Calculated properties

[PET-OMat-S (machine-learned potential)] InWO3 (Pm-3m), initialized in Pm-3m symmetry: atomic volume = 13.5 A^3/atom
[DFT-PBEsol] ZnSnAl4O8 (C2/m), -0.75% biaxial strain parallel to (001): unit cell dimension a = 10.01 Å, lattice constant b = 5.974 Å, c-axis lattice parameter = 5.825 Å, density = 4.743 g/cm^3, mean nearest-neighbor separation = 1.890 Å, minimum first-shell coordination distance d_min of Sn = 2.274 Å
[rev-vdW-DF2] Ge4SSe3 (Pm), -1% biaxial strain in the (001) plane: calculated E_gap = 0.57 eV; vs observed: GeS0.25Se0.75 (alloy, Pnma): band gap = 1.27 eV (nanostructure, diffuse reflectance)
[SevenNet-l3i5 (machine-learned potential)] Sn4STe3 (Pm): lowest Γ-point phonon frequency excluding acoustic modes (imaginary reported as negative) = 34.20 cm^-1
[DFT-r2SCAN] RuMoNiSi6 (I4mm), at a pressure of 4.5 GPa: unit cell dimension a = 3.569 Å, c-axis lattice parameter = 19.82 Å, density = 5.580 g/cm^3, mean nearest-neighbor separation = 2.375 Å, mean distance d_avg of the 8 nearest atoms from the Mo site = 2.568 Å
[PET-OMat-S (machine-learned potential)] MgCdCo4O6 (P3m1), +0.75% biaxial strain in the (0001) plane: atomic volume = 13.1 A^3/atom
[DFT-PBEsol] In2GaSb3 (P3m1) (remark: without LO-TO splitting): top zone-centre optical mode = 203 cm^-1
[DFT-PBEsol] Zn2HfSnO6 (R3), +1.2% biaxial strain in the (11-20) plane (remark: doubtful): hole effective mass mh* harmonically averaged over directions = 4.057 m_e
[GFN1-xTB (tight binding)] B6N5P (P-62m): lowest Γ-point phonon frequency excluding acoustic modes (imaginary reported as negative) = -231.0 cm^-1
[PBE+D3(BJ)] Sb2SSeI2 (Pmn21), +2.4% uniaxial strain along [010]: calculated minimum direct energy gap = 1.530 eV
[DFT-PBE] K2NbCl3Br3 (R3m): atomic volume = 31.4 A^3/atom
[SevenNet-0 (machine-learned potential)] HfSiC2 (P63mc) (remark: without LO-TO splitting): top zone-centre optical mode = 794 cm^-1
[DFT-PBE] Pb2HfTiO6 (P4/mmm) (remark: doubtful): electron effective mass m* = 0.75 m_e
[DFT-PBEsol] CdS (P6_3mc), in the unit cell of CdSe: lowest Γ-point phonon frequency excluding acoustic modes (imaginary reported as negative) = 50.05 cm^-1
[DFT (LDA)] KLaO2 (R-3m): lowest Γ-point phonon frequency excluding acoustic modes (imaginary reported as negative) = 95.10 cm^-1
[HSE06@PBE] anti-Ruddlesden–Popper Ca4As2O (I4/mmm), +2% uniaxial strain along [001], other dimensions held: calculated E_gap = 2.17 eV
[PET-OMat-S (machine-learned potential)] C15 ScAl2 (Fd-3m): lowest Γ-point phonon frequency excluding acoustic modes (imaginary reported as negative) = 164.6 cm^-1
[DFT-PBE] SnSiO4 (Cmmm), on the lattice of SnGeO4: lowest Γ-point phonon frequency excluding acoustic modes (imaginary reported as negative) = 149.0 cm^-1
[PET-MAD-S 1.6 (machine-learned potential)] Al2NP (P4/mmm) (remark: without LO-TO splitting): top zone-centre optical mode = 585 cm^-1
[AM05] PbSrTi2O6 (Fm-3m): calculated minimum direct energy gap = 1.882 eV
[PBE+U] Li2Gd2SiGe (Pmmn): max. atomic spin moment ms = 6.960 μB
[DFT-PBE] hcp Fe, ε_[11-20] = -1.5%, uniaxial (remark: doubtful): c-axis lattice parameter = 3.896 Å, density = 9.200 g/cm^3, mean nearest-neighbor separation = 2.404 Å, minimum first-shell coordination distance d_min of Fe = 2.404 Å, largest Fe–ligand distance in the first coordination shell = 2.456 Å, strain averaged over the two transverse directions = 0.336 %; vs observed: unstrained Fe (α, Im-3m): density = 7.87 g/cm³
[WC] cubic perovskite BaTiO3, starting symmetry: Pmmm: calculated E_gap = 1.77 eV; vs observed: band gap = 3.41 eV (thermal gap from high-temperature equilibrium conductivity (above 600 C), conductivity minimum vs PO2)
[DFT-PBE] antiperovskite Sc3BPb: unit cell dimension a = 4.684 Å, density = 5.703 g/cm^3, mean nearest-neighbor separation = 2.536 Å; vs observed: a = 4.622 Å (antiperovskite)
[DFT-PBE] HfTi3O8 (P2/c), P2/c ordering, 50% unlike pairs (remark: doubtful: it includes the strain energy of another functional's geometry): energy relative to the C222 ordering = 1.443 meV atom⁻¹
[WC] Pd3Al (Pm-3m): atomic volume = 14.4 A^3/atom
[rVV10] SnZnSe2 (P-6m2): formation enthalpy = -0.38 eV/atom
[PET-MAD-S 1.6 (machine-learned potential)] TiSi4C5 (I-4m2): bulk modulus B0 = 201 GPa
[vdW-DF-cx] 6H-SiC, P63mc (form 2) before relaxation: atomic volume = 10.6 A^3/atom; vs observed: volume = 10.36 Å³/atom (6-layer polytype, diffraction)
[DFT-r2SCAN] B2 TiCo (Pm-3m): net magnetic moment μ = 0.43 μ_B/atom
[PET-OMAD-S (machine-learned potential)] In5GaN6 (P31m), +2% uniaxial strain along [1-100]: strain energy per atom = 2.839 meV atom⁻¹, uniaxial stress (tension positive) = 3.096 GPa
[DFT-r2SCAN] Ga4NAs2Sb (Pmm2): formation enthalpy = -0.16 eV/atom